Computed values

hybrid DFT (HSE06) run on monoclinic Ag2In2SiSe6 in Cc finished: computed bandgap = 1.4 eV [measured: band gap 1.68 eV (300 K, optical absorption edge)]
hybrid DFT (HSE06) run on NaAlI4 in Pmn21 finished: computed bandgap = 4.2 eV
vdW-DF-cx run on CsHBr2Cl2 in C2/m finished: computed bandgap = 2.1 eV
DFT (r2SCAN) run on monoclinic CsCuC4O4 in Cm finished: computed bandgap = 2.9 eV